Crystal  Symmetry  Case  Method  Remark  Result  experiment
RuPdAs  No. 216  -  DFT-r2SCAN  -  density of states within about 0.2 eV of the Fermi level 0.449 states/eV per atom; mean Fermi velocity 6.419 10⁵ m/s  -
YBaCuFeO5  P4mm  -  DFT-HSE06  not the ground state; doubtful  computed band gap 1.08 eV  -
MgAgP  No. 129  -  DFT-PBEsol  -  volume 17.3 Å³/atom  -
CdI3  C2  -  DFT-PBEsol  -  lattice constant a 12.84 Å; lattice constant b 6.675 Å; lattice constant c 9.367 Å; density 4.753 g/cm³; mean distance to the nearest neighbour 2.805 Å; β of the conventional cell 120.9 °  -
Sc₄HfZrIn₂  No. 139  -  DFT-r2SCAN  -  formation energy -0.30 eV/atom  -
Co3PtMn4  Im-3m  -  HISS  -  computed band gap 0.00 eV  -
VWAuPt  No. 47  at the lattice parameters of VWRhPt  DFT-PBEsol  doubtful: a reported test of magnetic order or of stability may not show what is said of it  resistivity at 300 K 28.0 μΩ cm  -
K₂SnSe₃  No. 2  (001) in-plane biaxial strain of -1.5%  DFT-r2SCAN  -  lowest optical phonon at the zone centre (negative if imaginary) 36.75 cm⁻¹; mean electronic relative permittivity 4.226; long-wavelength refractive index (mean over directions) 2.056  -
Hf₃WCN₃  No. 38  -  DFT-HSE06  -  computed band gap 0.00 eV  -
Hf₂PtSe₃STe₂  No. 8  -  r²SCAN+D3(BJ)  -  mean distance from Hf to its 6 nearest neighbours 2.741 Å  -
AgGaGeSe4  I-4  +2.4% uniaxial strain along [100]  DFT-PBEsol  -  volume 24.6 Å³/atom  -
YRhPdIn  No. 216  -  DFT-r2SCAN  without LO-TO splitting  highest zone-center phonon 180 cm-1  -
cadmium sulfide (CdS)  No. 160  -  SCAN+rVV10  -  volume 25.0 Å³/atom  CdS (F-43m): volume = 24.81 Å³/atom (diffraction)
Pt2Pd3  I4/mmm  -  DFT-HSE06  -  density of states within about 0.2 eV of the Fermi level 1.330 states/eV per atom  -
SiSTe  No. 166  (0001) in-plane biaxial strain of -1.5%  r²SCAN+D3(BJ)  -  density of states within about 0.2 eV of the Fermi level 0.309 states/eV per atom; energy relative to the unstrained cell 5.924 meV/atom; mean in-plane stress, positive in tension -2.764 GPa  -
Pd4Al3  Immm  -  DFT-r2SCAN  -  density 8.227 g/cm³; mean distance to the nearest neighbour 2.584 Å; lattice constant a 2.911 Å; lattice constant b 3.588 Å; lattice constant c 19.58 Å; mean distance from Pd to its 12 nearest neighbours 2.774 Å  -
half-Heusler TaIrGe  -  +2% biaxial strain in (110), no Poisson relaxation  DFT-r2SCAN  -  lowest optical phonon at the zone centre (negative if imaginary) 163.7 cm⁻¹; mean electronic relative permittivity 16.88; long-wavelength refractive index (mean over directions) 4.108  -
Cr₂Pt₃  No. 139  -  DFT-r2SCAN  doubtful: it relaxed to a cell whose proportions differ from the given one's by over 8%  lowest optical phonon at the zone centre (negative if imaginary) 68.29 cm⁻¹  -
Bi₂S₂Se  No. 58  -  DFT-HSE06  -  computed band gap 1.26 eV  -
HfAu2In  Fm-3m  -  DFT-HSE06  without LO-TO splitting  highest zone-center phonon 127 cm-1  -
HfZr₂Co₃Ni₃Ga₃  No. 44  -  DFT-PBEsol  -  density 9.481 g/cm³; mean distance to the nearest neighbour 2.588 Å; lattice constant a 4.239 Å; lattice constant b 12.72 Å; lattice constant c 5.995 Å; mean distance from Hf to its 8 nearest neighbours 2.587 Å  -
HfSiGe2O8  C2/m  -  PET-OMAD-S (machine-learned potential)  -  lowest optical phonon at the zone centre (negative if imaginary) 47.91 cm⁻¹  -
MnFeAuAl₃  No. 139  -  DFT-PBEsol  -  volume 13.2 Å³/atom  -
manganese diboride (MnB₂)  No. 194  -  PBEsol+DMFT  -  largest lasting moment of a d shell in the paramagnet 0.808 μB; largest instantaneous moment of a d shell 2.070 μB; mass enhancement of the quasiparticles 1.998  -
YAlCO  No. 166  -  DFT-PBEsol  -  elastic Debye temperature 681.9 K  -
Ba₆Bi₂SbBr₃  No. 12  -  SevenNet-0 (machine-learned potential)  -  bulk modulus 39 GPa  -
In₂Ga₂S₃Se  No. 8  -  DFT-r2SCAN  -  electron effective mass 0.19 m_e  -
Sn2Te2S  C2/m  -  DFT (LDA)  -  volume 27.2 Å³/atom  -
ZnCdSn₂P₂As₂  No. 5  under uniaxial strain of +2% in the [001] direction  DFT-r2SCAN  -  volume 25.5 Å³/atom  -
CuSnSb₂  No. 65  -  HISS  -  bulk modulus 64 GPa  -
gallium niobate (GaNbO₄)  No. 216  -  HSE06+BSE  -  binding energy of the lowest direct exciton 2.475 eV; energy of the lowest bright exciton 4.343 eV; refractive index at 589 nm with excitons 1.712  -
YTeH  No. 194  -  PET-OMat-S (machine-learned potential)  -  volume 19.9 Å³/atom  -